Simulation summary

In experiments on Ga4As3P (alloy, F-43m), the band gap is 1.72 eV (film, photoluminescence). When Ga4As3P (space group P-43m) is calculated with DFT-LDA, the calculated maximum bandgap in the neighbourhood of the Fermi energy is 0.756 eV and the calculated energy gap between occupied and unoccupied states is 0.756 eV. When a (11-20)-oriented TaNb2N3 surface (space group P-6m2) (5.9 Å film) is calculated with r2SCAN meta-GGA, the surface energy γ is 3.2 J/m^2.